Calculated properties

Within r²SCAN, ZrPt6Ag intermetallic in P4/mmm, no. 123 (+2.4% biaxial strain in the (001) plane, other dimensions held) is found to have a DOS near EF (about ±0.2 eV) of 0.904 states/eV per atom and a mean in-plane normal stress in the tension-positive convention of 10.19 GPa.

Within rev-vdW-DF2, the hafnium platinum sulfide HfPt2S6 in C2/m, no. 12 is found to have a me* of 0.58 m_e.

MnZnAsO in P4/nmm, no. 129 (spins parallel) was studied in LDA, where its net magnetic moment μ equals 1.02 Bohr magnetons per atom.

Al5N2PAs2 in R3m, no. 160 was studied in r²SCAN, where its ρ equals 3.365 g/cm³, its mean nearest-neighbour (NN) spacing equals 2.129 angstrom, its unit cell dimension a equals 3.614 angstrom, its unit-cell parameter c equals 44.98 angstrom and its avg. 1NN shell distance (Al site) equals 2.213 angstrom.

CrPt4 intermetallic in P-1, no. 2 was studied in PBEsol, where its cell volume per atom equals 14.5 Å³ per atom.

Within SevenNet-l3i5 (machine-learned potential), Zr3Fe2Co intermetallic in P4/mmm, no. 123 (remark: without LO-TO splitting) is found to have a highest phonon wavenumber at q = 0 (without LO–TO splitting) of 240 cm⁻¹.

C7H4NiO2S7 in C2/c, no. 15 (at 4 GPa) was studied in MACE-MPA-0+D3(BJ) (machine-learned potential), where its cell volume per atom equals 13.6 Å³ per atom. Experiment gives C7H4NiO2S7 (C2/c) at ambient pressure a volume of 15.38 Å³/atom (diffraction).

Within r²SCAN, Au6BBi2 in Fm-3m, no. 225 (remark: doubtful) is found to have a DOS near EF (about ±0.2 eV) of 0.370 states/eV per atom.

TiV3Co4Si4 in Pm was studied in r²SCAN, where its DOS near EF (about ±0.4 eV) equals 0.684 states/eV per atom.

Within r2SCAN+SOC, U2Mo intermetallic in I4/mmm, no. 139 (remark: doubtful: it includes the strain energy of another functional's geometry) is found to have an enthalpy of formation of 0.07 eV atom⁻¹.

Within r²SCAN, V5Mn4Cu intermetallic in P4/mmm, no. 123 (at 9 GPa) is found to have a DOS near EF (about ±0.2 eV) of 0.497 states/eV per atom.

Within r2SCAN+SOC, Ta8Ru3In intermetallic in P4/mmm, no. 123 is found to have a cell volume per atom of 17.2 Å³ per atom.

BaNiSn2 intermetallic in Cmcm, no. 63 was studied in HSE06, where its elastic-constant Debye temperature TD equals 244.2 K.

ordered NiAl0.5In0.5 in Pmma, no. 51 (+3.6% shear strain between [010] and [100]) was studied in r²SCAN, where its mean nearest-neighbour (NN) spacing equals 2.461 angstrom, its shortest center-to-vertex distance in the Al coordination polyhedron equals 2.397 angstrom and its d_max from Al to its first coordination shell equals 2.944 angstrom.

BaAlGeH in P3m1 (+0.5% uniaxial strain along [0001]) was studied in LDA, where its cell volume per atom equals 20.2 Å³ per atom. Measurements on unstrained BaAlGeH (P3m1) find a volume of 21.32 Å³/atom (300 K, diffraction).

ZnCu2SiS2Se2 in Fmm2, no. 42 was studied in LDA, where its hole effective mass mh* harmonically averaged over directions equals 0.377 m_e.

C2H10N2Se5 in P21212, no. 18 was studied in rVV10, where its calculated minimum direct band gap equals 0.603 eV.

Within PET-OMAD-S (machine-learned potential), the lead hafnium sulfide Pb2HfS4 in Pbam, no. 55 is found to have an enthalpy of formation of -0.99 eV atom⁻¹.

the magnesium zirconium fluoride MgZrF6 in P4/mmm, no. 123 (+1.6% biaxial strain in the (001) plane) was studied in r²SCAN, where its calculated minimum direct band gap equals 0.730 eV.

ordered Sr0.5Ca0.5SnO3 in P4/mmm, no. 123 was studied in PBEsol, where its cell volume per atom equals 13.2 Å³ per atom.

Within r2SCAN+rVV10, WNbTe4 in Cmm2 is found to have a ρ of 8.127 g/cm³, a mean nearest-neighbour (NN) spacing of 2.738 angstrom, a unit cell dimension a of 3.642 angstrom, a unit cell dimension b of 14.15 angstrom, a unit-cell parameter c of 6.241 angstrom and a Nb-site bond length averaged over the 6 nearest neighbours of 2.789 angstrom.

Within LDA, the cesium rubidium copper antimonide Cs4RbCuSb2 in R-3m, no. 166 (-1% uniaxial strain along [1-100]) is found to have a calculated energy gap of 0.30 eV.

CdNi5 intermetallic in P-62m, no. 189 was studied in MACE-MPA-0 (machine-learned potential), where its bulk modulus B equals 126 GPa.

Within PBEsol+DMFT, NbTa2SiC4 in P3m1, no. 156 is found to have a largest persistent d-electron local moment in the paramagnet of 0.071 μB, a maximum equal-time d-shell moment of 1.616 μB and an effective mass enhancement of 1.016.